- wurtzite InAs in P63mc: r2SCAN+rVV10 formation energy -0.35 eV/atom; vs lab value: InAs (F-43m): formation enthalpy = -58.6 kJ/mol (298 K)
- HgNb6S14 in P1: r2SCAN+rVV10 formation energy -1.00 eV/atom
- Sc5Se6S2 in R-3m: r2SCAN+rVV10 formation energy -1.86 eV/atom
- B10O9N4 in Amm2: r²SCAN formation energy -2.12 eV/atom
- Ge7SiO16 in Fmmm: r²SCAN formation energy -1.94 eV/atom
- LaAlN2 in P212121: r²SCAN formation energy -1.44 eV/atom
- Zr5Ir3Au7 in Imm2: r²SCAN formation energy -0.67 eV/atom
- LiZnTlGeP4 in I-4: r²SCAN formation energy -0.24 eV/atom
- Sc2ON in I41/amd: GGA-PBEsol formation energy -2.67 eV/atom
- indium monotelluride (InTe) in R-3m: r2SCAN+rVV10 formation energy -0.43 eV/atom; vs lab value: InTe (I4/mcm): formation enthalpy = -17.2 kcal/mol (298 K)
- Os3Ir7Al11 in R3m: r²SCAN formation energy -0.87 eV/atom
- spessartine garnet Mn3Al2Si3O12: HSE formation energy -2.71 eV/atom; vs lab value: formation enthalpy = -5695 kJ/mol (polycrystal)
- Y23AgAl8O48 in Pm: r²SCAN formation energy -3.60 eV/atom
- LaGaAl44Si14 in P4/m: r²SCAN formation energy 0.14 eV/atom
- MgZnBe2Te4 in Pc: r²SCAN formation energy -0.61 eV/atom
- FeInTeO6 in P321: r2SCAN+rVV10 formation energy -1.57 eV/atom
- Mg3Zn2O5 in R-3m: r²SCAN formation energy -2.41 eV/atom
- Mn7Co in Im-3m: r²SCAN formation energy -0.02 eV/atom
- Sn2GeO6 in P21/c: r²SCAN formation energy -1.82 eV/atom
- NaTaSiO5 in C2/c: r²SCAN formation energy -2.96 eV/atom
- NaCuO2 in C2/m: r2SCAN+U+rVV10 formation energy -1.11 eV/atom
- SiC in Pbca: r²SCAN formation energy -0.24 eV/atom; vs lab value: SiC (β, cubic, F-43m): formation enthalpy = -65.3 kJ/mol (298 K)
- Li4CaCr3O12 in I-42d: r²SCAN formation energy -2.20 eV/atom
- Li2Ba3H4OCl2 in I4/mmm: r²SCAN formation energy -1.53 eV/atom
- orthorhombic antiperovskite Ca3GeO in Pnma: r²SCAN formation energy -1.74 eV/atom
- Li3SbTe4 in I-42m: r2SCAN+rVV10 formation energy -0.60 eV/atom
- KV2O5 in P21/c: r²SCAN formation energy -2.57 eV/atom
- KBaLaSiO5 in Ima2: r²SCAN formation energy -3.09 eV/atom
- UNi2Zn3 in Imm2: r²SCAN formation energy -0.17 eV/atom
- Mg9Sb2Te6 in P-42m: r2SCAN+rVV10 formation energy -0.79 eV/atom
- Y2Mg2Ru in I4/mmm: r²SCAN formation energy -0.25 eV/atom
- BaSrTa2O7 in Immm: HSE formation energy -3.15 eV/atom